Simulation summary

DD-r2SCANH predicts that rhombohedral HfS2 (R-3m, rhombohedral) (at 1 GPa) has a calculated band gap of 1.9 eV. Experiment gives HfS2 (1T layered, P-3m1) at ambient pressure a band gap of 2.0 eV.